Calculated properties

According to r²SCAN, AmO2 in Fm-3m has a formation energy per atom of -3.09 eV per atom. Measurements on it find a formation enthalpy of -932.3 kJ/mol (298 K, solution calorimetry).
At the r²SCAN level, P3Pd7 in R-3 shows a formation energy per atom of -0.50 eV per atom.
According to r²SCAN, CrMg2Pd5 in Pbam has a formation energy per atom of -0.45 eV per atom.
At the r2SCAN+U level, Np3O12Rb2Zn in C2/m shows a formation energy per atom of -2.47 eV per atom.
According to r2SCAN+U, CrPa(AsO4)2 in Cm has a formation energy per atom of -2.10 eV per atom.
At the r2SCAN+rVV10 level, Br2Cl4Cs2Ru in I4/mmm shows a formation energy per atom of -1.48 eV per atom.
At the r²SCAN level, C5N3Ti16 in Cm shows a formation energy per atom of -0.99 eV per atom.
At the r²SCAN level, AgBa2Tl3 in Cm shows a formation energy per atom of -0.44 eV per atom.